First-principles data

When RbPbI2Br (space group Pmmm) (at 6 GPa) is calculated with PBE0@PBE, the calculated band gap is 2.31 eV.

We ran PBE+D3 on wurtzite SiC (remark: doubtful: it includes the strain energy of another functional's geometry) and found that its energy relative to the P3m1 structure is 3.01 meV/atom.

We ran r²SCAN on WP (space group P-6m2) and found that its density of states within about 0.2 eV of the Fermi level is 0.366 states/eV per atom and its mean Fermi velocity is 6.978 10⁵ m/s.

When Ba2CaWO6 (space group I4/m) (ε_biax = +1.2% in the (110) plane) is calculated with GGA-PBEsol, the lattice constant c is 8.531 Å, the density is 6.649 g/cm³, the mean distance to the nearest neighbour is 2.134 Å, the shortest distance from O to its first shell of neighbours is 1.925 Å, the longest distance from O to its first shell of neighbours is 1.945 Å and the strain normal to the (110) plane is -0.722 %. Experiment gives unstrained Ba2CaWO6 (I4/m) a = 5.936, c = 8.393 Å (powder X-ray diffraction).

We ran SCAN on Cs4PtPdF12 (space group R-3m) (remark: doubtful: it includes the strain energy of another functional's geometry) and found that its formation energy is -2.40 eV per atom.

We ran GGA-PBEsol on Ge2Sb2Te5 (space group Cm) (uniaxial strain ∥ [001]: -1.2%) and found that its longest distance from Te to its first shell of neighbours is 3.187 Å and its mean transverse strain is 0.174 %.

We ran DFT-LDA on ordered Ge0.25Si0.75 (space group P3m1) (ε_biax = -2% in the (10-10) plane) (remark: without LO-TO splitting) and found that its highest zone-center phonon is 507 cm⁻¹. Experiment gives Ge0.25Si0.75 (diamond-type random alloy, Fd-3m) a highest zone-centre phonon of 502 cm⁻¹ (film, 300 K, Raman scattering).

When W2ReO9 (space group Cmmm) (uniaxial strain ∥ [100]: -0.75%) is calculated with GGA-PBE, the energy relative to the unstrained cell is 0.587 meV/atom and the uniaxial stress, positive in tension is -1.643 GPa.